Calculated properties

| Crystal | Space group | System | experiment | Method | Remark | V/N [A^3/atom] |
|---|---|---|---|---|---|---|
| Rh4Ir2In2BC | I4/mmm | - | - | r²SCAN | - | 13.9 |
| RuTaO4 | P2/c | - | - | GGA-PBEsol | - | 11.0 |
| Mo2Re2S3Te5 | P3m1 | at 1 GPa | - | rVV10 | - | 22.7 |
| TiTa4Hf3Si4 | Amm2 | biaxially strained by -1% in the (001) plane | - | MACE-MPA-0 (machine-learned potential) | - | 16.8 |
| Ca2SrBaSb2O | I4mm | - | - | HSE | - | 29.3 |
| R-Nb2O5 | - | ε_[001] = +2.4%, uniaxial | unstrained Nb2O5 (C2/m): volume = 14.64 Å³/atom (diffraction) | GGA-PBEsol | - | 14.1 |
| Ga2GeN | P63/mmc | at 9 GPa | - | BEEF-vdW | - | 13.5 |
| Cr2CoGe | P4/mmm | - | - | HSE03 | - | 11.4 |
| TiCu2Al | Fm-3m | -1.2% biaxial strain in the (111) plane | unstrained TiCu2Al (Fm-3m): volume = 13.66 Å³/atom (diffraction) | r²SCAN | - | 13.2 |
| SrCaLa2Ag2S6 | Pm | - | - | GGA-PBEsol | - | 23.5 |
| Ti3P | I-4 | - | - | r²SCAN | - | 15.4 |
| Sc2Ba3O7 | I4/mmm | - | - | LAK | - | 16.2 |
| Cr2FeSrO8 | P-3m1 | ε_[11-20] = -2%, uniaxial | - | GGA-PBEsol | - | 13.9 |
| Mg6SeS2Te3 | P31m | biaxially strained by +1% in the (0001) plane | - | r2SCAN+D4 | - | 28.4 |
| CsRbF4 | C2/m | - | - | r²SCAN | - | 19.2 |
| TaTl2KSe4 | I-42m | - | - | GGA-PBEsol | - | 30.1 |
| TaZrK2O6 | Fm-3m | biaxially strained by +0.75% in the (001) plane | - | GGA-PBEsol | - | 13.7 |
| Zn4SeSTe2 | I-4 | - | - | r²SCAN | - | 24.6 |
| Ga2PdHf6 | P-62m | - | - | GGA-PBEsol | - | 19.4 |
| RbSbV2O6 | I-42m | at 6 GPa | - | GGA-PBEsol | doubtful | 10.8 |
| HgZn2Te3 | P1 | ε_[001] = -2.4%, uniaxial | - | HSE | - | 27.7 |
| LaSr5N4 | C2/m | biaxially strained by +0.5% in the (100) plane | - | GGA-PBEsol | - | 23.5 |
| CuAu2Sb4 | R-3m | - | - | GGA-PBEsol | - | 22.9 |
| AlB2-type MoB2 | - | - | volume = 8.14 Å³/atom (diffraction) | r2SCAN+rVV10 | - | 8.7 |